Simulation summary

Q: What does HSEsol give for KCrO₂(112̄0) (space group P6₃/mmc, #194) (7.6 Å slab) (remark: not the ground state)?
A: The total magnetic moment per atom is 0.75 μB per atom.

Q: What does r2SCAN+rVV10 give for a neutral Ta-on-Co antisite (site 1 of 2) in TaCo6Al (space group P-6m2) (24-atom cell, from the pure elements) (remark: doubtful: it includes the strain energy of another functional's geometry)?
A: The ΔEf is 0.80 eV.

Q: What does TM give for Co at the Pt position (site 1 of 3) in Zr₃Pt₄ (space group R3̄, #148) (1-in-16 replacement)?
A: The near-Fermi-level density of states (DOS, window half-width ≈ 0.4 eV) is 0.673 states/eV per atom.

Task: estimate the EAM (force field) result for Co2CuPtNi3 (space group P-1).
Answer: mean atomic volume 11.4 Å^3/atom

Task: estimate the HSE06 result for As at the Se position in Sb₂SeTe₂ (space group Pnma, #62) (1-in-8 replacement) (remark: doubtful: it relaxed to a cell whose proportions differ from the given one's by over 8%).
Answer: theoretical largest energy gap near the Fermi level 0.481 eV, theoretical electronic gap between occupied and empty levels 0.481 eV, net μ_spin per cell 1 μB and largest local spin magnetic moment μ_spin 0.487 μB
Experiment gives undoped Sb2SeTe2 (alloy, R-3m) a band gap of 0.24 eV (300 K, infrared transmission).

Q: What does PET-OMat-S (machine-learned potential) give for Ga at the Cd position in Pb₃CdSSe₃ (space group P1, #1) (1-in-4 replacement)?
A: The substitution energy E_sub is 0.33 eV.

Task: estimate the BLYP result for WMoC(100) (space group Pca2₁, #29) (12.1 Å slab).
Answer: WF 3.98 eV

Q: What does PBEsol give for HgAsP(112̄0) (space group P3m1, #156) (10.5 Å slab)?
A: The theoretical VBM–CBM gap is 0.00 eV.

Q: What does r2SCAN give for a 2D sheet of CoTeBr (space group Pmmn, #59) (1-layer slab)?
A: The total magnetic moment per atom is 0.04 μB per atom.

Q: What does HSE06 give for Pb substituting for Na in NaVO2F2 (space group P21) (1 in 4) (remark: doubtful: it includes the strain energy of another functional's geometry)?
A: The substitution energy E_sub is 1.92 eV.

Q: What does HISS+SOC give for Sc₂In₃GaN₆(100) (space group C2/m, #12) (14.4 Å slab)?
A: The electron affinity (EA) is 3.89 eV.

Q: What does N12 give for PbTi₂SnO₆ (space group Amm2, #38)?
A: The mean atomic volume is 13.4 Å^3/atom.

Task: estimate the PET-OMat-S (machine-learned potential) result for a neutral vacancy on the La sublattice (6-fold site) in La₃CuN₃ (space group P4/mmm, #123) (28-atom supercell, elemental reference states).
Answer: ΔEf 4.05 eV

Task: estimate the revM06 result for Cu2AlGaBr8 (space group C2).
Answer: theoretical VBM–CBM gap 5.56 eV

Q: What does PBEsol give for Sc₂N(112̄0) (space group P6₃mc, #186) (9.6 Å slab) (remark: doubtful: the cells may differ in a second way, such as a distortion that only some of them made, so their differences needn't come from the stated change)?
A: The surface energy σ is 1.78 J/m^2.

Task: estimate the PBEsol result for a neutral vacancy on the In sublattice in Ag₂In₂GeO₆ (space group C2/m, #12) (calculated in a cell of 33 atoms) (remark: doubtful: the moment doesn't fit the electron count, so bands are partly filled on this k-mesh).
Answer: net μ_spin per cell 0.779 μB and largest local spin magnetic moment μ_spin 0.125 μB